Cs3CeF6 (Fm-3m): calculated and measured properties

Lattice constant a
- calculated, PBE: 10.3 Å
- lab: 9.93 Å (diffraction)

Volume
- calculated, r2SCAN+U: 26.35 Å³/atom
- calculated, PBE: 27.35 Å³/atom
- calculated, r2SCAN: 26.3 Å³/atom
- calculated, SevenNet-l3i5+D3(BJ) (machine-learned potential): 26.36 Å³/atom
- lab: 24.48 Å³/atom (diffraction)